compound & space group & case & functional & remark & result & observed \\
\hline
alpha-caesium lead iodide & - & - & GGA-PBE & - & VRH Poisson's ratio 0.306; longitudinal sound velocity v_l (polycrystalline) 2.279 km s⁻¹; polycrystalline transverse sound velocity 1.204 km s⁻¹; θ_D from the mean sound velocity 107.0 K & - \\
VNbTi2Si4 & Pmmm, No. 47 & (001) in-plane biaxial strain of -3% & GGA-PBEsol & - & electronic density of states near the Fermi level (within about 0.2 eV) 0.591 states/eV per atom; E_strained − E_unstrained 12.05 meV atom⁻¹; ⟨σ_∥⟩ (tension positive) -5.028 GPa & - \\
AlZr2N MAX phase & - & - & PET-MAD-S 1.6 (machine-learned potential) & - & volume 16.4 Å^3/atom & - \\
MgZn7S6Se2 & P3m1 & -3% biaxial strain in the (0001) plane & r²SCAN & - & lattice constant a 3.764 Å; lattice constant c 25.89 Å; density ρ 4.350 g/cm³; mean nearest-neighbour (NN) spacing 2.329 Å; minimum first-shell distance around Zn 2.310 Å; longest Zn–neighbour distance in the first coordination sphere 2.438 Å & - \\
thallium gallium selenide & I4/mcm, No. 140 & - & r²SCAN & - & volume 26.7 Å^3/atom & volume 26.01 Å³/atom (diffraction) \\
WTa & P2/m, No. 10 & under uniaxial strain of +1% in the [100] direction & GGA-PBEsol & - & electronic density of states near the Fermi level (within about 0.2 eV) 0.736 states/eV per atom; E_strained − E_unstrained 0.966 meV atom⁻¹; uniaxial stress (tension positive) 1.953 GPa & - \\
ordered Ge0.75Si1.25C & Pm, No. 6 & - & LDA & doubtful: it includes the strain energy of another functional's geometry & formation energy 0.55 eV per atom & - \\
CdTiO2S & P4/mmm & on the lattice of PbTiO2S & optB88-vdW & - & electronic density of states near the Fermi level (within about 0.2 eV) 0.163 states/eV per atom & - \\
ordered Hg0.5Zn0.5S & P3m1, No. 156 & uniaxial ε_[11-20] = +2%, ε_⊥ = 0 & Stillinger-Weber (force field) & - & E_strained − E_unstrained 3.541 meV atom⁻¹; uniaxial stress (tension positive) 2.515 GPa & - \\
Mo4Ti8CN3 & P-3m1, No. 164 & under 4 GPa & GGA-PBEsol & - & volume 12.6 Å^3/atom & - \\
Hf2PbSrO6 & I4mm, No. 107 & - & r²SCAN & - & calculated bandgap 3.83 eV & - \\
NiCoW2 & P4/mmm, No. 123 & - & MACE-MPA-0 (machine-learned potential) & not the ground state & volume 13.4 Å^3/atom & - \\
chromic iodide & - & nanosheet & HSEsol & - & calculated bandgap 2.12 eV & - \\
TiSi2O6 & C2 & - & HSE03 & - & calculated bandgap 5.61 eV & - \\
ordered Sn0.5Ge1.5SiN4 & Pm, No. 6 & under uniaxial strain of -1.5% in the [100] direction & GGA-PBE & - & harmonic mean of the directional hole effective masses 2.016 m_e; E_strained − E_unstrained 1.751 meV atom⁻¹; uniaxial stress (tension positive) -2.635 GPa & - \\
NiPdCoFe3 & P4mm, No. 99 & - & EAM (force field) & doubtful: it relaxed to a cell whose proportions differ from the given one's by over 8% & incompressibility 164 GPa & - \\